Computed values

According to optB88-vdW, beta-NaFeO2-type zinc germanium nitride has a heat of formation of -0.3 eV/atom.

According to PBE, antimony selenoiodide in No. 62 has a heat of formation of -0.3 eV/atom. In experiments on it, the formation enthalpy is -22.3 kcal/mol (vapour pressure measurement).

At the OFR2 level, C1 Ge1 V2 in No. 194 shows a heat of formation of -0.6 eV/atom.

According to r2SCAN+D3, ordered In0.5Al0.5P in No. 122 has a heat of formation of -0.5 eV/atom.

According to PBE+D3, As2 Eu1 In2 in No. 194 has a heat of formation of -0.6 eV/atom.

At the BLYP level, lorándite TlAsS2 (remark: it relaxed far from the starting structure) shows a heat of formation of -0.3 eV/atom.

According to PBE, bismuth telluroiodide in No. 156 has a heat of formation of -0.4 eV/atom. In experiments on it, the formation enthalpy is -82.58 kJ/mol, or -0.2853 eV/atom (298 K, EMF data of Aliev and Babanly 2008).

At the PBEsol level, cubic Laves phase NdIr2 shows a heat of formation of -0.7 eV/atom. Measurements on it find a formation enthalpy of -203 kJ/mol (give or take 0.016, by direct synthesis calorimetry).

According to RPA, δ-dinickel silicide (structure from r2SCAN relaxation) has a heat of formation of -0.4 eV/atom. Experiment gives Ni2Si (Pnma) a formation enthalpy of -34.1 kcal/mol (orthorhombic, 298 K).

According to HSE06, potassium triniobate in No. 63 has a heat of formation of -2.7 eV/atom.

According to revPBE, chalcopyrite CuGaSe2 in I-42d has a heat of formation of -0.4 eV/atom. In the lab, CuGaSe2 (I-42d) shows a formation enthalpy of -316.6 kJ/mol.

At the vdW-DF-cx level, Co3Sn2S2 in R-3m shows a heat of formation of -0.4 eV/atom.

According to PBE, Cd1 Cs2 Ge3 S8 in No. 19 has a heat of formation of -0.7 eV/atom.

According to BEEF-vdW, samarium aluminate perovskite has a heat of formation of -3.3 eV/atom. Experiment gives SmAlO3 (Pnma) a formation enthalpy of -1790 kJ/mol (perovskite, 298 K).

According to r2SCAN+D4, rhombohedral bismuth ferrite in No. 161 has a heat of formation of -1.5 eV/atom.

At the RPBE level, AlB2-type niobium diboride in No. 191 shows a heat of formation of -0.7 eV/atom. When it is measured, the formation enthalpy is -59 kcal/mol (298 K).